DFT results

According to PET-MAD-S 1.6+D3(BJ) (machine-learned potential), cubic BAs [F-43m] has an average volume per atom of 13.5 Å³/atom. In the lab, it shows a volume of 13.63 Å³/atom (diffraction).
At the PBEsol level, GaAlSb2 [P-4m2] (-1.2% biaxial strain in the (001) plane) shows a longitudinal wave velocity of the polycrystalline aggregate of 4.422 km/s, a speed of sound (shear waves, polycrystal) of 2.477 km/s and a Debye temperature derived from elastic moduli of 268.9 K.
At the r2SCAN level, NaCl-type ZnSe shows a ΔH<sub>f</sub> of -0.53 eV atom⁻¹. In the lab, ZnSe (F-43m) shows a formation enthalpy of -163 kJ/mol (298 K).
According to PET-OMat-S (machine-learned potential), cooperite (PtS) ((001) biaxial strain, ε = -3%) has an energy relative to the unstrained structure of 14.53 meV per atom and a mean biaxial stress (tension positive) of -4.294 GPa.